First-principles data

With PW91, we obtain for monoclinic NbTiHf2O8 (No. 8) a maximum site-projected spin moment of 0.446 Bohr magnetons.
Calculations on rhombohedral ZnHgSeTe (No. 160) (biaxially strained by +2.4% in the (0001) plane, cell otherwise fixed) with DFT (PBE) yield a ⟨dNN⟩ of 2.619 Å, a d_min(Se–first shell) of 2.487 Å and a distance from selenium to the furthest atom in its first coordination sphere of 2.763 Å.
Calculations on monoclinic PtSnZr2S8 (No. 12) (ordering with C2/m symmetry, 67% of pairs unlike) with DFT (PBE) yield a cell volume per atom of 23.3 Å³/atom.
With DFT (LDA), we obtain for tetragonal SnZnCo2 (No. 123) (FM ordering) a near-Fermi-level density of states (DOS, window half-width ≈ 0.4 eV) of 0.718 states/eV per atom and a maximum site-projected spin moment of 0.001 Bohr magnetons.
With PET-OMat-S (machine-learned potential), we obtain for Ba3RhMn2O9 (R3m) a wavenumber of the lowest-lying optical phonon at the Brillouin zone centre (negative if imaginary) of 70.40 cm-1.
In experiments on SnO2 (P42/mnm), the volume is 11.91 Å³/atom (diffraction). Calculations on rutile SnO2 with DFT (PBE) yield a cell volume per atom of 13.0 Å³/atom.
With DFT (PBE), we obtain for monoclinic Zn2CdMgO4 (No. 6) (biaxially strained by +1.6% in the (001) plane, cell otherwise fixed) a ⟨dNN⟩ of 2.041 Å, a d_min(Zn–first shell) of 1.985 Å and a distance from zinc to the furthest atom in its first coordination sphere of 2.061 Å.
With DFT (r2SCAN), we obtain for monoclinic Ti2PbBaO6 (No. 8) a theoretical energy gap of 2.67 eV.
With DFT (PBEsol), we obtain for rhombohedral Al7Te10 (No. 155) a theoretical smallest direct gap of 1.440 eV.
With DFT (PBEsol), we obtain for monoclinic AlGa5P3As3 (No. 8) an electron effective mass m* of 0.10 m_0.
Calculations on monoclinic TaLi5O5 (No. 12) ([100] axis strained uniaxially by -1.6%) with rSCAN yield a ΔE vs. the undeformed cell of 1.402 meV/atom and a σ (uniaxial, tension positive) of -2.603 GPa.
Calculations on Pb4SSe3 (Pmm2) with r2SCAN+rVV10 yield a theoretical smallest direct gap of 1.136 eV.
Calculations on ZrHf2Nb2N5 (Imm2) (on the lattice of ZrRu2Nb2N5) with r2SCAN+SOC yield a near-Fermi-level density of states (DOS, window half-width ≈ 0.2 eV) of 0.375 states/eV per atom.
In the lab, unstrained Ru3PrB2 (P6/mmm) shows a = 5.532, c = 3.015 Å (diffraction). With DFT (PBEsol), we obtain for hexagonal Ru3PrB2 (No. 191) ((0001) plane strained biaxially by -2%) a lattice constant a of 5.367 Å, a cell parameter along the c axis of 3.000 Å, a density ρ of 10.33 g/cm³, a ⟨dNN⟩ of 2.297 Å, a d_min(Ru–first shell) of 2.157 Å and a distance from ruthenium to the furthest atom in its first coordination sphere of 2.157 Å.
Calculations on orthorhombic TaZr2TiSi4 (No. 25) with TPSS yield a theoretical energy gap of 0.00 eV.
In the lab, FeNbSb (F-43m) shows a Debye temperature of 375 K (polycrystal, calorimetric, C/T vs T² fit below 11 K). Calculations on cubic FeNbSb (No. 216) with DFT (PBE) yield an isotropic Poisson ratio (VRH) of 0.292, a longitudinal sound speed in the polycrystalline material of 5.646 km/s, an isotropic aggregate VS of 3.059 km/s and a θD from the mean sound velocity of 390.6 K.